When Ti2NP (P63/mmc) is calculated with PET-OMat-S (machine-learned potential), the volume is 12.3 Å³ per atom.
We ran rVV10 on orthorhombic SiS2 (Ibam) (+3% uniaxial deformation along [100], cell otherwise fixed) and found that its calculated smallest direct gap is 2.780 eV.
When YNi2GeSb (Fmm2) is calculated with r2SCAN meta-GGA, the volume is 17.6 Å³ per atom.
We ran PBEsol+SOC on Rb2Na2HgAs2 (R-3m) and found that its lowest optical phonon at the zone centre (negative if imaginary) is 28.27 cm⁻¹.
When LaRhBN (P4/nmm) is calculated with r2SCAN meta-GGA, the density is 7.870 g/cm³, the mean distance to the nearest neighbour is 1.911 Å, the lattice constant a is 3.881 Å, the lattice constant c is 7.470 Å and the mean distance from the Rh site to its 4 nearest neighbours is 2.218 Å.
We ran HSE06 hybrid DFT on CrFe4Pd (F-43m) and found that its energy of formation is 0.13 eV per atom.
We ran r2SCAN+SOC on HfMoCN (P-6) and found that its volume is 11.9 Å³ per atom.
When BaTa2Se6 (P-31m) is calculated with r2SCAN meta-GGA (remark: without LO-TO splitting), the top optical phonon is 231 cm⁻¹.
When Pb3HgS2Te2 (P3m1) is calculated with LAK (remark: doubtful: the gap is so narrow that the bands may be inverted), the hole mass (harmonic mean over directions) is 0.958 m_e.
As measured, YZn3 (Pnma) has a formation enthalpy of -158.2 kJ/mol (powder, 298 K, zinc vapour pressure by dew point). We ran DFT (PBEsol) on YZn3 (Pm-3m) and found that its energy of formation is -0.20 eV per atom.
We ran r2SCAN+D3(BJ) on Cs3AuI2 (I4/mmm) (remark: without LO-TO splitting) and found that its top optical phonon is 76 cm⁻¹.
When Sc2PbSb (R-3m) is calculated with r2SCAN meta-GGA (remark: without LO-TO splitting), the top optical phonon is 228 cm⁻¹.
When ordered CdS0.2Se0.2Te0.6 (R3m) (-1.6% [0001] uniaxial strain) is calculated with Stillinger-Weber (force field) (remark: without LO-TO splitting), the top optical phonon is 338 cm⁻¹.
When RbNa2CuSe2 (I4mm) is calculated with DFT (PBEsol) (remark: without LO-TO splitting), the top optical phonon is 342 cm⁻¹.
We ran DFT (PBEsol) on TaCo5 (Cmmm) and found that its volume is 11.3 Å³ per atom.
We ran PET-OMat-S (machine-learned potential) on ScInN2 (Pmmn) (remark: without LO-TO splitting) and found that its top optical phonon is 545 cm⁻¹.